First-principles data

monoclinic KGaSe2 (space group C2/c, No. 15); PBEsol; electron effective mass 0.24 m_e
LiNbO3-type ZnTiO3 (space group R3c), +1.6% uniaxial strain along [1-100], other dimensions held; r²SCAN; lowest optical phonon at the zone centre (negative if imaginary) 122.0 cm⁻¹; mean electronic relative permittivity 5.499; long-wavelength refractive index (mean over directions) 2.345
B19 WIr (space group Pmma); MS1; volume 15 Å³/atom [experiment: volume 14.78 Å³/atom (diffraction)]
trigonal MgCdZn4Te6 (space group P3m1, No. 156); r²SCAN; density 5.277 g/cm³; mean distance to the nearest neighbour 2.676 Å; lattice constant a 4.398 Å; lattice constant c 21.86 Å; mean distance from the Te site to its 4 nearest neighbours 2.708 Å
orthorhombic Cs2CaI3Cl (space group Immm, No. 71); PBEsol; transverse speed of sound in a polycrystal 1.224 km/s; elastic Debye temperature 115.4 K
stannite Cu2CdGeS4; PET-MAD-S 1.6 (machine-learned potential); bulk modulus 71 GPa
tetragonal Bi3S3O2 (space group I4/mmm, No. 139), +1.5% [100] uniaxial strain; HSE06+D3(BJ); computed smallest direct gap 0.635 eV; energy relative to the unstrained cell 1.498 meV/atom; uniaxial stress, positive in tension 1.611 GPa
rhombohedral Cu3Sn2Pb (space group R32, No. 155); N12; computed band gap 0.0 eV
RuIrGe2 (space group P4/mmm); MACE-MPA-0 (machine-learned potential); shear modulus (Hill average) 43.85 GPa; Young's modulus (Hill average) 124.0 GPa; elastic constant C11 301.0 GPa; elastic constant C12 205.7 GPa; elastic constant C13 207.6 GPa; elastic constant C33 317.6 GPa
tetragonal CuInGeS4 (space group I-4, No. 82), same cell size and shape as CuInSiS4; revTPSS; computed band gap 1.5 eV
cubic CaCd3 (space group Pm-3m, No. 221); r²SCAN; volume 25 Å³/atom
Pt2IBr3 (space group P1), -2% biaxial strain in the (001) plane; PBEsol (remark: doubtful); mean electronic relative permittivity 8.815; long-wavelength refractive index (mean over directions) 2.969